Formula, Symmetry, Case, experiment, Method, Remark, Result
TlIrTe2, P-3m1, -, -, PBEsol, -, Debye temperature derived from elastic moduli 170.3 K
monoclinic Ti₂HgCl₄, C2/m, -, -, LDA, -, theoretical band-gap energy 0.20 eV
tetragonal Ru₂Ga₃, I4/mmm, -, -, PBEsol, -, volume 13.7 Å³/atom
trigonal HfSSe, P3m1, -, -, rVV10, -, volume 24.2 Å³/atom
RbCaIrH6, F-43m, -, -, PBEsol, -, B0 38 GPa
SbAlPAs, P-4m2, -, -, LDA, -, wavenumber of the lowest-lying optical phonon at the Brillouin zone centre (negative if imaginary) -83.34 cm-1
monoclinic Tl₂SnHg₂Te₄, C2/m, -, -, PBEsol, -, formation enthalpy -0.18 eV/atom
TiSnS3Se, Pm, at 4 GPa, -, r2SCAN+D3(BJ), -, wavenumber of the lowest-lying optical phonon at the Brillouin zone centre (negative if imaginary) 14.85 cm-1
triclinic La₄Al₃GaO₁₂, P-1, -, -, HSE06, -, theoretical lowest direct bandgap 5.524 eV
rhombohedral strontium zinc oxide, R-3m, -, SrZnO2 (Pnma): volume = 13.90 Å³/atom (diffraction), r2SCAN, -, volume 18.8 Å³/atom
tetragonal ScInN₂, P4/nmm, -, -, r2SCAN, -, C13 134.2 GPa; C33 322.5 GPa; C44 145.5 GPa; Voigt-Reuss-Hill Poisson ratio ν_VRH 0.236; longitudinal sound speed in the polycrystalline material 7.544 km s⁻¹; transverse wave speed cT in a polycrystalline solid 4.436 km s⁻¹
rhombohedral In₃Ti₃AlAs₇, R3m, -, -, MACE-MPA-0 (machine-learned potential), -, volume 25.5 Å³/atom
hexagonal Zr₂GeN, P6₃/mmc, -, -, rev-vdW-DF2, -, formation enthalpy -1.31 eV/atom
tetragonal B₇NAs₆, I-4m2, on the lattice of B7NP6, -, HSE06, -, theoretical lowest direct bandgap 0.557 eV
Ba2Zn2OSe2F2, I4/mmm, -, -, HSE06, -, C13 43.44 GPa; C33 75.28 GPa; C44 29.08 GPa; Voigt-Reuss-Hill Poisson ratio ν_VRH 0.308; longitudinal sound speed in the polycrystalline material 4.209 km s⁻¹; transverse wave speed cT in a polycrystalline solid 2.215 km s⁻¹
orthorhombic scandium niobate, Cmc2₁, "+2.4% biaxial strain in the (001) plane, other dimensions held", -, HSEsol, without LO-TO splitting, ω_max(Γ) 970 cm-1